Within PBEsol, 2H-Ge is found to have a V/N of 23.0 Å^3/atom. When Ge (Fd-3m) is measured, the volume is 22.64 Å³/atom (298 K, diffraction).

Within PBE, LuYAl2O6 (#225) is found to have a V/N of 10.0 Å^3/atom.

Within SevenNet-l3i5 (machine-learned potential), LaYTa2O8 (#3) ((001)-plane biaxial strain: +0.8%) is found to have a V/N of 13.5 Å^3/atom.

LiI (#225) was studied in MACE-MPA-0 (machine-learned potential), where its V/N equals 27.7 Å^3/atom. In the lab, it shows a volume of 27.00 Å³/atom (diffraction).

Within PBE, TaWN2 (#25) is found to have a V/N of 10.6 Å^3/atom.

Within PET-OMat-S+D3(BJ) (machine-learned potential), MgCdSn2O6 (#8) (-2% axial strain in the [100] direction) is found to have a V/N of 13.0 Å^3/atom.

Ga2NP (#156) ((0001)-plane biaxial strain: -2.4%) was studied in PET-OMAD-S (machine-learned potential), where its V/N equals 15.0 Å^3/atom.

Within MACE-MPA-0 (machine-learned potential), Co3Pd (#12) is found to have a V/N of 12.2 Å^3/atom.

double perovskite Ba2ScNbO6 was studied in PBEsol, where its V/N equals 13.7 Å^3/atom.

Within EAM (force field), CoNiCu2 (#44) (+3% axial strain in the [001] direction) is found to have a V/N of 11.7 Å^3/atom.

Within WC, Cd7SeSTe5 (Cm) is found to have a V/N of 31.4 Å^3/atom.

alpha-quartz SiO2 ((0001)-plane biaxial strain: +1%) was studied in rev-vdW-DF2, where its V/N equals 12.6 Å^3/atom. In the lab, unstrained SiO2 (P3221) shows a volume of 12.55 Å³/atom (diffraction).

Within r2SCAN, Sc5Al3N8 (R-3m) (at 12 GPa) is found to have a V/N of 9.8 Å^3/atom.

Within SevenNet-0 (machine-learned potential), IrNi2Au (#47) is found to have a V/N of 13.4 Å^3/atom.

Within r2SCAN+D3(BJ), InGaPSb (#156) ((0001)-plane biaxial strain: -0.5%) is found to have a V/N of 26.6 Å^3/atom.

Fe7O8 (#166) (-1.5% axial strain in the [0001] direction) was studied in PET-OMat-S (machine-learned potential), where its V/N equals 10.9 Å^3/atom.

ScRuP (#189) was studied in PBEsol, where its V/N equals 14.6 Å^3/atom.

W6C5 (#12) was studied in PBE, where its V/N equals 11.0 Å^3/atom.

Within LDA, LiInCo4Se8 (#216) is found to have a V/N of 18.7 Å^3/atom.

SrCu3Mn4O12 (Im-3) was studied in PBE+U, where its V/N equals 10.3 Å^3/atom.

YPdCd (F-43m) was studied in r2SCAN, where its V/N equals 24.3 Å^3/atom.

Pb3TiF10 (Pmmm) was studied in PBE, where its V/N equals 14.1 Å^3/atom.

Within PBE, SnGeBi4Te8 (C2/m) (-0.75% biaxial strain in the (001) plane) is found to have a V/N of 32.5 Å^3/atom.

Within LAK, Ba2YNbO6 (#225) is found to have a V/N of 15.7 Å^3/atom. In experiments on it, the volume is 14.99 Å³/atom (diffraction).